Simulation summary

- Eu2SiO4 (P21/m): PBE volume 15 Å³ per atom; vs expt.: Eu2SiO4 (Pnma): volume = 14.10 Å³/atom (diffraction)
- cubic ordered Cs$_{0.75}$Li$_{0.25}$Au (#217): PBE volume 40 Å³ per atom
- OsRhAl2 (I4/mmm): r2SCAN volume 13 Å³ per atom
- tetragonal YNO$_{4}$ (#141): r2SCAN volume 11 Å³ per atom
- tetragonal MnZnSn (#129): r2SCAN volume 18 Å³ per atom
- MnTh3Sb3N3 (P4/nmm): r2SCAN volume 23 Å³ per atom
- tetragonal LaIr$_{2}$SnGe (#129): r2SCAN volume 20 Å³ per atom
- hexagonal KAu$_{3}$S$_{2}$ (#186): HSEsol volume 28 Å³ per atom
- hexagonal CaIn$_{2}$P$_{2}$ (#194): r2SCAN volume 25 Å³ per atom; vs expt.: volume = 24.39 Å³/atom (90 K, diffraction)
- rhombohedral Ca$_{2}$NI (#166): PBE volume 23 Å³ per atom
- tetragonal BaLa$_{2}$MnSe$_{5}$ (#140): r2SCAN+rVV10 volume 27 Å³ per atom
- orthorhombic ordered PtCd$_{0.5}$Zn$_{1.5}$ (#65): r2SCAN volume 18 Å³ per atom
- calcite-type InBO$_{3}$ (#167): r2SCANh volume 10 Å³ per atom; vs expt.: volume = 10.36 Å³/atom (296 K, diffraction)
- Ti2Os2Be (I4/mmm): r2SCAN+rVV10 volume 14 Å³ per atom
- Rb2NiO3 (P-1): r2SCAN+U volume 19 Å³ per atom
- rhombohedral RbOH (#160): r2SCAN+rVV10 volume 17 Å³ per atom
- cubic Cs$_{2}$AgGdCl$_{6}$ (#225): r2SCAN volume 31 Å³ per atom
- hexagonal LiClO$_{4}$·3H$_{2}$O (#186): r2SCAN+rVV10 volume 9 Å³ per atom; vs expt.: volume = 9.38 Å³/atom (diffraction)
- monoclinic LaMn$_{3}$V$_{4}$O$_{12}$ (#12): PBE+U volume 11 Å³ per atom
- orthorhombic TaCoB$_{4}$ (#65): PBE volume 8 Å³ per atom
- monoclinic K$_{2}$Tl$_{3}$Mo$_{2}$I$_{11}$ (#12): r2SCAN+rVV10 volume 42 Å³ per atom
- trigonal RaNiIO$_{6}$ (#149): r2SCAN volume 15 Å³ per atom
- monoclinic Ca$_{2}$MgMo$_{3}$O$_{8}$ (#12): r2SCAN+U volume 13 Å³ per atom
- orthorhombic RuOF$_{3}$ (#36): r2SCAN+rVV10 volume 14 Å³ per atom